SiC (space group P3m1), +2% uniaxial strain along [1-100], other dimensions held / PBEsol+D3(BJ) / hole effective mass mh* harmonically averaged over directions: 0.561 m₀ [observed: unstrained SiC (4H, P63mc): hole mass 1 m_e (density-of-states)]
RuIrCu₃Al₅ (space group Cm) / SevenNet-0 (machine-learned potential) / E_form: -0.48 eV/atom
K2ScRuO6 (space group Fm-3m) / LDA / average volume per atom: 12.1 Å^3/atom
TaGe (space group Fm-3m) / HSE06 / compression modulus: 169 GPa
CuAl2PSe2 (space group I-4m2) / PBEsol (remark: doubtful) / static εr: 10.3
ThCu₂P₂ (space group P3̄m1) / TM / E_form: -0.76 eV/atom
C₆H₄S₄ (space group P1̄), pressurized to 4 GPa / r2SCAN+D3(BJ) / cell length a: 7.197 Å / cell length b: 8.041 Å / c-axis length: 11.97 Å / theoretical density: 2.052 g cm⁻³ / average nearest-neighbour interatomic distance: 1.302 Å / minimum first-shell distance around C: 1.074 Å [observed: C6H4S4 (P-1): a = 8.31, b = 12.78, c = 7.958 Å (100 K, X-ray diffraction, on the paper's own axes)]
Cd₃Hg₃S₂Te₄ (space group Pm) / PBEsol / E_form: -0.26 eV/atom
Sc₄AgHg₂In (space group R3̄m), with the lattice vectors of Sc₄AgZn₂In / SOGGA / electronic density of states near the Fermi level (within about 0.2 eV): 1.079 states/eV per atom
Ir₂Pt₇ (space group P3̄1m) / r2SCAN / electronic density of states near the Fermi level (within about 0.2 eV): 1.538 states/eV per atom
BaMgCu (space group P4/nmm) / PBEsol (remark: without LO-TO splitting) / highest-frequency Γ mode without LO–TO splitting: 260 cm⁻¹
SnGeO3 (space group Cmcm) / TM / hole effective mass mh* harmonically averaged over directions: 0.669 m₀
MgHf₂N (space group C2/m) / r2SCAN / electronic density of states near the Fermi level (within about 0.2 eV): 0.505 states/eV per atom / average Fermi velocity: 3.971 10⁵ m/s
Ca₂Co₂SiN (space group Immm) / PBEsol / average volume per atom: 16.2 Å^3/atom
Ti₂HfS₄Se₂ (space group Cm), pressurized to 8 GPa / LDA / average volume per atom: 17.3 Å^3/atom
PtP (space group R3̄m), -4.5% biaxial strain parallel to (0001) / LDA / calculated energy gap: 0.00 eV
PbMg₂Se₂Te (space group Immm), +2.25% axial strain in the [001] direction / r2SCAN / electron effective mass m*: 0.32 m₀
Ni₂HfSi (space group Pmma) / r2SCAN / average volume per atom: 13.4 Å^3/atom
PoSbBr (space group P3m1) / TASK / hole effective mass mh* harmonically averaged over directions: 0.263 m₀
CdPb₃SSe₃ (space group Immm), ordered, space group Imm2, 42% unlike pairs / HSE06 / calculated energy gap: 0.71 eV
SbB₄N₅ (space group I4̄), with the lattice vectors of AlB₄N₅ / GFN1-xTB (tight binding) / elastic stiffness coefficient c11: 330.0 GPa / elastic stiffness coefficient c12: 475.8 GPa / elastic stiffness coefficient c13: 300.3 GPa / elastic stiffness coefficient c33: 589.8 GPa / elastic stiffness coefficient c44: 149.1 GPa
Ag₃NO₃Se (space group R3c) / HLE17 / electron effective mass m*: 0.44 m₀
Y₄GeSe₃ (space group P2/c) / PBEsol / average volume per atom: 23.5 Å^3/atom
CaLa₃Pt₂Si₂ (space group P1̄) / r2SCAN / theoretical density: 7.324 g cm⁻³ / average nearest-neighbour interatomic distance: 2.794 Å / cell length a: 7.323 Å / cell length b: 7.338 Å / c-axis length: 8.633 Å
PtRhNi (space group P3m1) / AM05 / net spin moment: 0.55 Bohr magnetons per atom
B1 zinc(II) oxide, +1.5% axial strain in the [001] direction / HSE06 / theoretical density: 6.893 g cm⁻³ / average nearest-neighbour interatomic distance: 2.126 Å / minimum first-shell distance around O: 2.126 Å / maximum distance from O to its first-shell neighbors: 2.169 Å / mean lateral strain ε_lat: -0.534 % [observed: unstrained ZnO (rock salt, Fm-3m): density 6.91 g/cm³]
ordered MgMnS₁.₅Se₀.₅ (space group Cm), +3% axial strain in the [001] direction / HSE06 / average volume per atom: 23.5 Å^3/atom
InN (space group P42/mnm) / HSE06 / electron effective mass m*: 0.08 m₀ [observed: InN (wurtzite, P63mc): electron mass 0.07 m_e (band-edge, recommended value)]
KCrF6 (space group R-3), spins parallel / PBEsol / net spin moment: 0.12 Bohr magnetons per atom
MoCo₅ (space group Cmmm) / r2SCAN / electronic density of states near the Fermi level (within about 0.2 eV): 0.925 states/eV per atom / degree of spin polarisation around EF: -32.91 % / maximum local spin moment: 1.724 μ_B
Si₅CSn₄ (space group R3m), -0.5% biaxial strain parallel to (112̄0) / LDA / electronic density of states near the Fermi level (within about 0.2 eV): 0.078 states/eV per atom
Fe₂BC₃ (space group Fmm2) / HSE12s (remark: doubtful: it relaxed to a cell whose proportions differ from the given one's by over 8%) / calculated energy gap: 0.00 eV